{"compound": "Br4 Cl2 Ru1 Tl2", "space_group": "C2/m", "method": "SOGGA", "E_f [eV/atom]": -0.7}
{"compound": "ordered Hf0.5Zr1.5PbAs", "space_group": "P3m1", "system": "with the lattice vectors of HfZr3Sb2As2", "method": "HSEsol", "density of states N(E) averaged over approximately EF ± 0.2 eV [states/eV per atom]": 0.673}
{"compound": "S1 Se1 V1", "space_group": "Pm", "system": "spin polarisation off", "method": "rev-vdW-DF2", "density of states N(E) averaged over approximately EF ± 0.4 eV [states/eV per atom]": 0.701, "relative energy vs. FM start [meV per V atom]": 3.39}
{"compound": "ordered Zn0.5Cd0.5Sn2O3", "space_group": "Pm", "method": "MACE-MPA-0 (machine-learned potential)", "lowest ω_opt(Γ) (< 0 if imaginary) [cm^-1]": 33.14}
{"compound": "Nb1 Pt14 V1", "space_group": "P-1", "method": "SevenNet-0 (machine-learned potential)", "bulk modulus K [GPa]": 231}
{"compound": "ordered Sn0.5Ge0.5Bi2Te4", "space_group": "Cm", "system": "uniaxial strain ∥ [010]: +1.5%", "method": "vdW-DF-C09", "cell volume per atom [Å3/atom]": 33}
{"compound": "Au3 Bi2 K1 Rb2", "space_group": "R-3m", "system": "strained +3% in shear between [0001] and [11-20]", "method": "PET-OMat-S (machine-learned potential)", "ΔE vs. the undeformed cell [meV per atom]": 0.639, "shearing stress (τ) [GPa]": 0.189}
{"compound": "Au4 Co1 Cu3", "space_group": "Pmmm", "method": "DFT-r2SCAN", "computed band gap [eV]": 0.0}
{"compound": "LiAlSe2", "space_group": "I-42d", "method": "AM05", "E_f [eV/atom]": -1.1}
{"compound": "Al3 Co1", "space_group": "P6_3/mmc", "method": "DFT-HSE06", "computed band gap [eV]": 0.0}
{"compound": "Al4 As1 N1 P2", "space_group": "Pm", "method": "DFT-HSE06", "computed band gap [eV]": 0.4}
{"compound": "Co1 Ni2 Pt1 Si4", "space_group": "I4mm", "method": "optB88-vdW", "density of states N(E) averaged over approximately EF ± 0.2 eV [states/eV per atom]": 0.362}
{"compound": "C3 N4 Zr7", "space_group": "R-3m", "method": "WC", "computed band gap [eV]": 0.0}
{"compound": "L21 TiFe2Ga", "system": "+1.5% isotropic strain within the (001) plane", "method": "DFT-r2SCAN", "remark": "doubtful", "volumetric mass density [g/cc]": 7.124, "⟨dNN⟩ [angstrom]": 2.591, "min. Ti–1NN distance [angstrom]": 2.591, "longest Ti bond length in the first coordination shell [angstrom]": 2.591, "perpendicular strain ε⊥ along the (001) normal [%]": 4.048}
{"compound": "Pt1 S4 Zr1", "space_group": "P2/m", "system": "uniaxial strain ∥ [001]: +0.5%", "method": "HSE06+D3", "computed band gap [eV]": 1.5}
{"compound": "B20 RhSn", "method": "PET-MAD-S 1.6 (machine-learned potential)", "cell volume per atom [Å3/atom]": 17, "experimental value": "volume = 16.90 Å³/atom (diffraction)"}
{"compound": "HfPdAg", "space_group": "I4mm", "system": "-1% uniaxial strain along [110]", "method": "r²SCAN+rVV10", "density of states N(E) averaged over approximately EF ± 0.2 eV [states/eV per atom]": 0.342, "mean magnitude of the group velocity on the Fermi surface [10⁵ m/s]": 5.652}
{"compound": "In1 O6 Sc3", "space_group": "R3", "method": "TM", "computed band gap [eV]": 4.0}
{"compound": "C15H15N3O2", "space_group": "P-1", "system": "1 GPa", "method": "rVV10", "cell volume per atom [Å3/atom]": 9, "experimental value": "C15H15N3O2 (P-1) at ambient pressure: volume = 9.46 Å³/atom (120 K, diffraction)"}
{"compound": "Pd5Ni", "space_group": "C2/m", "method": "DFT-PBEsol", "lowest ω_opt(Γ) (< 0 if imaginary) [cm^-1]": 99.59}
{"compound": "Al1 Cr8", "space_group": "I4/mmm", "system": "uniaxial strain ∥ [001]: -0.5%", "method": "MS2", "density of states N(E) averaged over approximately EF ± 0.2 eV [states/eV per atom]": 0.665}
{"compound": "GeSiC", "space_group": "P-3m1", "system": "-2.4% biaxial strain in the (0001) plane", "method": "DFT (LDA)", "density of states N(E) averaged over approximately EF ± 0.2 eV [states/eV per atom]": 0.170}
{"compound": "Ba1 Ca2 Sn1", "space_group": "Cmcm", "method": "AM05", "elastic-constant Debye temperature TD [K]": 192.6}
{"compound": "Au2 Ga2 La3", "space_group": "C2/m", "method": "DFT-HSE06", "density of states N(E) averaged over approximately EF ± 0.2 eV [states/eV per atom]": 0.554}